First-principles data

With DFT (r2SCAN), we obtain for RbCuTiN2 (space group P-4m2) (-3% uniaxial strain along [100]) a theoretical Eg^dir of 1.289 eV. Calculations on h-BN (space group P63/mmc) (-0.8% uniaxial strain along [11-20]) with DFT-PBE (remark: doubtful: the cell may not be fully relaxed) yield a theoretical Eg^dir of 3.566 eV. Experimentally, BN (hexagonal (layered), P63/mmc) has a smallest direct gap of 6.42 eV (film, 300 K, photocurrent excitation spectroscopy). With DFT-PBE, we obtain for tetragonal rutile tin(IV) oxide (+3% biaxial strain in the (001) plane, other dimensions held) (remark: doubtful) a theoretical Eg^dir of 0.199 eV. In experiments on unstrained SnO2 (rutile, P42/mnm), the band gap is 3.8 eV (powder, UV-vis-NIR diffuse reflectance). With DFT-PBE, we obtain for Ba2TiSnO6 (space group Fm-3m) (at 8 GPa) a theoretical Eg^dir of 3.306 eV. With DFT (r2SCAN), we obtain for MgCdZn2Te4 (space group Cm) a theoretical Eg^dir of 1.626 eV. With DFT (r2SCAN), we obtain for příbramite (copper antimony diselenide) (+1.5% biaxial strain in the (001) plane) a theoretical Eg^dir of 0.667 eV. Calculations on Nb2O5 (diniobium pentoxide) (space group I4/mmm) with WC yield a theoretical Eg^dir of 0.999 eV. When Nb2O5 (orthorhombic, Pbam) is measured, the band gap is 3.5 eV. Calculations on an atomically thin sheet of SnGeS4 with HSEsol yield a theoretical Eg^dir of 1.900 eV. Calculations on Ba2LaNbO6 (space group Fm-3m) with HSE06@PBE yield a theoretical Eg^dir of 4.972 eV. With HSE06@PBE, we obtain for Sn2Ge2Se3Te (space group Pm) a theoretical Eg^dir of 0.945 eV. Calculations on Sr2TiSnO6 (space group P4/mmm) (+4.5% shear strain between [110] and [001]) with DFT-PBEsol yield a theoretical Eg^dir of 3.029 eV. Calculations on an atomically thin sheet of SnO (tin(II) oxide) with DFT (LDA) yield a theoretical Eg^dir of 3.120 eV. Calculations on Sn3SSe5 (space group R3) (-1.5% biaxial strain in the (0001) plane) with PBE+D3 yield a theoretical Eg^dir of 0.812 eV. In the lab, unstrained Sn3SSe5 (alloy, P-3m1) shows an optical gap of 1.41 eV (300 K, piezoreflectance). With GW (G0W0@PBE), we obtain for Cu2InGaO4 (space group P-3m1) a theoretical Eg^dir of 2.339 eV. Calculations on W3MoSe4Te4 (space group P3m1) with rev-vdW-DF2 (remark: doubtful: the gap is so narrow that the bands may be crossed or inverted) yield a theoretical Eg^dir of 0.568 eV. Calculations on Sn2ZrTiO6 (space group P4mm) with WC yield a theoretical Eg^dir of 1.611 eV. Calculations on HfO2 (space group P42/nmc) (-1.5% uniaxial strain along [100]) with GW (G0W0@LDA) yield a theoretical Eg^dir of 6.455 eV. In experiments on unstrained HfO2 (monoclinic, P21/c), the smallest direct gap is 5.61 eV (powder, 300 K, diffuse reflectance). With HSE06@PBE, we obtain for Cs4ClBr3 (space group Cmmm) (-1.5% biaxial strain in the (001) plane) a theoretical Eg^dir of 5.557 eV. With HSE06@PBE, we obtain for W4S3Se5 (space group P3m1) a theoretical Eg^dir of 1.549 eV. Calculations on Al2PSb (space group P3m1) with hybrid DFT (HSE06) yield a theoretical Eg^dir of 0.945 eV. With DFT-PBE, we obtain for Sr2ZrTiO6 (space group Fm-3m) a theoretical Eg^dir of 2.515 eV. With GFN1-xTB (tight binding), we obtain for Cu2ClBr (space group P3m1) a theoretical Eg^dir of 1.825 eV. With PBE0, we obtain for W2MoSi6 (space group C222) (-1% biaxial strain in the (001) plane) a theoretical Eg^dir of 1.845 eV. With PBE0, we obtain for GaAl3N4 (space group P3m1) (-0.8% uniaxial strain along [0001]) a theoretical Eg^dir of 5.687 eV. In experiments on Al0.75Ga0.25N (alloy, wurtzite, P63mc), the band gap is 5.25 eV (film, 300 K, deep-UV photoluminescence).